Within revPBE, rock-salt LaSb [Fm-3m, #225] is found to have an average volume per atom of 35.9 A^3/atom. In experiments on LaSb (Fm-3m), the volume is 34.17 Å³/atom (diffraction).

Within PET-OMAD-S (machine-learned potential), monoclinic Ga₇AlP₃As₅ [Pm, #6] ((001) biaxial strain, ε = +2%) is found to have an average volume per atom of 22.4 A^3/atom.

BaSrTiSnO6 [F-43m] was studied in MACE-MPA-0 (machine-learned potential), where its average volume per atom equals 13.4 A^3/atom.

Within PW91, monoclinic In₂GaAl₃P₆ [Cm, #8] (remark: doubtful: it includes the strain energy of another functional's geometry) is found to have an E_form of -0.46 eV per atom.